First-principles data

When CaGa2O4 (Fd-3m) is calculated with HSE, the theoretical band gap is 4.56 eV. When NiAuCrS3 (P3m1) is calculated with r²SCAN, the theoretical band gap is 0.91 eV. When monoclinic BiAuO2 (P2_1/m) is calculated with HSE, the theoretical band gap is 1.85 eV. When orthorhombic Sr2WO5 (Pna2_1) is calculated with DD-r²SCANH with spin-orbit coupling, the theoretical band gap is 5.44 eV. In the lab, it shows a band gap of 4.0 eV (powder, UV-vis diffuse reflectance). We ran HSE on tetragonal K2GaNbS4 (I-42m) and found that its theoretical band gap is 1.85 eV. We ran r²SCAN on tetragonal LaY2PdAg2 (P4/mmm) and found that its theoretical band gap is 0.00 eV. We ran HSE on Zr4O2N3F3 (P1) and found that its theoretical band gap is 3.68 eV. When CsNbWO6 (P212121) is calculated with r²SCAN, the theoretical band gap is 3.45 eV. In experiments on CsNbWO6 (alloy, Fd-3m), the band gap is 3.5 eV (diffuse reflectance). We ran HSE on NaNO3 (P-62c) and found that its theoretical band gap is 4.50 eV. We ran HSE on tetragonal Sr2GaO3Cl (P4/nmm) and found that its theoretical band gap is 4.15 eV. When CuCrO2 (I41/amd) is calculated with r²SCAN+U, the theoretical band gap is 1.22 eV. Experimentally, CuCrO2 (R-3m) has a band gap of 3.2 eV. We ran r²SCAN+D3 on orthorhombic sodium amide (Pmmn) and found that its theoretical band gap is 2.78 eV. We ran HSE on orthorhombic MgCdAs4 (F222) and found that its theoretical band gap is 1.53 eV. When tetragonal RbTaO2Cl2 (P4/mmm) is calculated with r²SCAN+rVV10, the theoretical band gap is 2.39 eV. When trigonal Ge3Si2O(PO4)6 (P-31c) is calculated with HSE, the theoretical band gap is 6.61 eV. When BaUO2F4 (P-1) is calculated with HSE, the theoretical band gap is 4.98 eV. We ran HSE on cubic TaPtIn (F-43m) and found that its theoretical band gap is 1.48 eV. When LiLa2SbO6 (P21/c) is calculated with HSE, the theoretical band gap is 6.00 eV. We ran GW (G₀W₀@r²SCAN) on orthorhombic rubidium zirconate (Cmcm) (start: r²SCAN) and found that its theoretical band gap is 5.81 eV. We ran r²SCAN on monoclinic NaZrO(PO4) (C2/c) and found that its theoretical band gap is 4.68 eV. When tetragonal CsLiBr2 (I-42d) is calculated with HSE, the theoretical band gap is 5.34 eV. When orthorhombic KBi2O2Cl3 (Cmcm) is calculated with r²SCAN, the theoretical band gap is 2.89 eV. When monoclinic ZrGeTe3Se (P2_1/m) is calculated with HSE, the theoretical band gap is 0.70 eV. We ran GW (G₀W₀@r²SCAN) on rhombohedral InGa3Se4 (R3m) (start: r²SCAN) and found that its theoretical band gap is 1.92 eV.